Simulation summary

1. CaPd₅ [P6/mmm]: r²SCAN formation energy -0.37 eV per atom
2. beta-beryllium nitride: HSE net magnetization 0.00 μB per atom
3. ordered Ga₀.₅Al₀.₅As [Pna2₁], start: r²SCAN: G₀W₀@r2SCAN lowest direct QP gap from one-shot GW starting from r2SCAN 2.20 eV, energy difference between the lowest direct and fundamental quasiparticle gaps (G₀W₀, r²SCAN starting point) 0.00 eV
4. YInN2 [Pna21]: HSE V/N 16.6 Å³ per atom
5. WCoB [Pnma], hydrogen in an interstitial position: r²SCAN H binding energy (one added atom) -0.98 eV, relaxation volume of one H interstitial 2.2 Å^3, net cell magnetic moment change ΔM for one added H atom 0.00 Bohr magnetons
6. Sc₈Co₂Ru(0 1 0) slab [C2/m], NSP calculation: r2SCAN+rVV10 surface energy γ 1.57 J m⁻²
7. Sc₄Hf₃ZrFe₁₆(1 1 1) slab [Cmm2]: r²SCAN surface energy γ 2.42 J m⁻²
8. (NH4)2Cd(NH3)2(C2O4)Cl2 [P-1]: r2SCAN+rVV10 bulk modulus 13 GPa
9. CsNi₂Te₃ [R3̄m], compare: mixture: RPBE RPBE band gap 0.24 eV
10. TiNbMo [P3m1], pH: 7: a Pourbaix diagram (r2SCAN, with tabulated energies of ions and oxides) aqueous decomposition free energy ΔG_pbx at 1.23 V and pH 7 8.52 eV per atom, fraction of non-O, non-H atoms dissolved or released as gas at pH 7 and 1.23 V 31 %, PBR based on oxygen-containing solid products (pH 7, 1.23 V) 1.7
11. ordered Mg₀.₇₅Cd₀.₂₅S(0 2 1) slab [Cmmm]: r2SCAN+rVV10 ionization potential (IP) 5.55 eV
12. BaLa2GeSe2 [P-3m1]: r2SCAN+rVV10 theoretical density 5.64 g/cm3, formation energy with respect to competing phases 25 meV/atom, cohesion energy 5.26 eV per atom, DOS at the Fermi level 0.06 per eV per atom
13. Sr₃Al₂As₄ [C2/c]: r²SCAN formation energy -1.17 eV per atom
14. SrZn₄Se₅ [P2₁3]: r²SCAN net magnetization 0.00 μB per atom
15. Zr₃Ir₄ [R3̄]: r²SCAN V/N 17.4 Å³ per atom
16. Li₂In₅As₃Te₄ [Cmc2₁]: HSE computed minimum vertical gap between the valence and conduction bands 1.09 eV, computed SOC-corrected band gap 0.90 eV
17. MgNiZrTi₃O₁₀ [P2/m]: HSE formation energy -2.99 eV per atom
18. Tl₂HgCdInTa₃O₁₄ [C2/c]: r²SCAN r2SCAN electronic dielectric constant 5.68
19. ScNiAl [P-62m]: r²SCAN G-modulus 37 GPa, modulus of elasticity in tension 99 GPa
20. CdGeN₂ (cadmium germanium nitride) [I4̄2d]: r²SCAN V/N 13.1 Å³ per atom
21. KBa₂IrO₆ [P2₁/c]: r2SCAN+rVV10 bulk modulus 79 GPa
22. Mn₂Co₁₁Pt₇(1 1̄ 1) slab [P1̄]: r²SCAN surface energy γ 1.98 J m⁻²
23. Hf₃SnO₈ [P2/c], oxygen monovacancy: the study of a defect (r2SCAN, against HSE06's band edges) E_f(defect) at EF = (EV + EC)/2 for the most favorable chemical potentials 2.26 eV
24. NdCu₃Ni₄O₁₂ [R3̄]: r²SCAN theoretical density 6.68 g/cm3, formation energy with respect to competing phases 93 meV/atom, DOS at the Fermi level 0.15 per eV per atom
25. Mn₅Ge₃ [P6₃/mcm]: r²SCAN maximum local magnetic moment 3.46 Bohr magnetons, net magnetization 1.60 T, unsigned degree of spin polarisation at EF 9 %, ferromagnetic stabilization energy relative to the lowest competing magnetic order 13 meV per magnetic atom [experiment: ordered moment 2.6 μB (hexagonal D8_8 Mn5Si3-type, for Mn, magnetometry), saturation magnetisation 1.343 T (bulk material)]
26. SrZrO₃ (strontium zirconate) [Pnma]: DD-RSH-CAM with spin-orbit coupling computed smallest vertical gap relative to the band gap Eg, both from DD-RSH-CAM 0.05 eV
27. TlIr3O6 [Cmcm]: r²SCAN net magnetization 0.06 μB per atom
28. K₁₂Zn₅GeS₁₂ [P1]: HSE formation energy -1.11 eV per atom
29. GaSn₂Br₅ [Cmcm]: HSE computed minimum vertical gap between the valence and conduction bands 2.28 eV
30. RhTc₂O₆ [P3̄1m]: r²SCAN theoretical density 7.08 g/cm3, cohesion energy 5.30 eV per atom, DOS at the Fermi level 0.408 per eV per atom
31. Al₂O₃ (alumina) [R3̄m]: r²SCAN V/N 10.8 Å³ per atom [experiment: Al2O3 (R-3c): volume 8.47 Å³/atom (diffraction)]
32. Sc₃ZrAs₄(1 0 0) slab [Pm3̄m]: r²SCAN adsorption energy of intact H₂ (r²SCAN) -0.15 eV